First-principles data

According to SCAN, PbZrBr6 (P312) (remark: doubtful: it includes the strain energy of another functional's geometry) has a ΔH_f of -1.53 eV/atom.
At the vdW-DF-cx level, Ni2Pt (P2/m) (remark: doubtful: it includes the strain energy of another functional's geometry) shows a ΔH_f of -0.03 eV/atom.
At the TPSS level, LaYSc2O6 (Pmn21) (remark: doubtful: it includes the strain energy of another functional's geometry) shows a ΔH_f of -3.61 eV/atom.
At the DFT-LDA level, Ni3CoB2 (Fmm2) (remark: doubtful: it includes the strain energy of another functional's geometry) shows a ΔH_f of -0.36 eV/atom.
At the MACE-MPA-0+D3(BJ) (machine-learned potential) level, Sb2Se2Te (R3m) shows a ΔH_f of -0.26 eV/atom.
According to PET-MAD-S 1.6 (machine-learned potential), Al4Zr2C5 (R-3m) has a ΔH_f of -0.55 eV/atom.
According to PBE+D2, Al2Ga4InYN8 (Cm) (remark: doubtful: it includes the strain energy of another functional's geometry) has a ΔH_f of -0.80 eV/atom.
At the MACE-MPA-0 (machine-learned potential) level, a two-dimensional crystal of GeSb2S2Te2 (R3m) (layer count 1) (remark: doubtful: it includes the strain energy of another functional's geometry) shows a ΔH_f of -0.14 eV/atom.
At the DFT (PBEsol) level, Ta2ScYO8 (P1) shows a ΔH_f of -3.29 eV/atom.
According to rev-vdW-DF2, 1T'-MoTe2 has a ΔH_f of -0.21 eV/atom. In experiments on it, the formation enthalpy is -0.2902 eV/atom (powder, 298.15 K, quoted from O'Hare and Hope).
According to PET-MAD-S 1.6 (machine-learned potential), Hg2ZnSeTe2 (Imm2) has a ΔH_f of -0.37 eV/atom.
At the DFT-LDA level, IrNiPt6Si8 (Cm) (remark: doubtful: it includes the strain energy of another functional's geometry) shows a ΔH_f of -0.73 eV/atom.
At the r2SCAN meta-GGA level, a two-dimensional crystal of Sb2Se3 (remark: doubtful: it includes the strain energy of another functional's geometry) shows a ΔH_f of -0.24 eV/atom.
According to DFT (PBEsol), Ge5Si2C (P3m1) has a ΔH_f of 0.35 eV/atom.
At the WC level, OsIrCu2O6 (R-3) (remark: doubtful: it includes the strain energy of another functional's geometry) shows a ΔH_f of -0.71 eV/atom.
At the DFT (PBEsol) level, AlGa3In2Sb3As3 (Cm) shows a ΔH_f of -0.16 eV/atom.